First-principles data

Zr₄AsTe₅ (space group C2/m) / r²SCAN / V/N 28.6 Å3/atom
Ba₂CdAs₂ (space group Cmc2₁) / HSE06+D3 / V/N 30.8 Å3/atom [experiment: volume 32.18 Å³/atom (150 K, diffraction)]
Ti2Pd3Pt3 (space group P63/mmc) / r²SCAN / V/N 14.9 Å3/atom
Al₂(CN₂)C (space group P-4m2) / r²SCAN / V/N 12.2 Å3/atom
Cu3TaSe2S2 (space group Cmm2) / HSE / V/N 22.7 Å3/atom
MgBeTe₂ (space group I-42d) / r2SCANh / V/N 27.6 Å3/atom
InZr₄Te₈ (space group R-3m) / r²SCAN / V/N 34.5 Å3/atom
MnPd₃O₆ (space group Cmmm) / r2SCAN+U / V/N 11.2 Å3/atom
Sc₇Co₂Te₂ (space group Imm2) / r²SCAN / V/N 21.3 Å3/atom
Mg₂RhSi (space group P6₃/mmc) / r²SCAN / V/N 16.6 Å3/atom
HgBeTe₂ (space group I-42d) / r2SCAN+rVV10 / V/N 27.7 Å3/atom
Mg₄Nb₂O₉ (space group P-3c1) / r2SCAN+rVV10 / V/N 10.6 Å3/atom [experiment: volume 10.79 Å³/atom (diffraction)]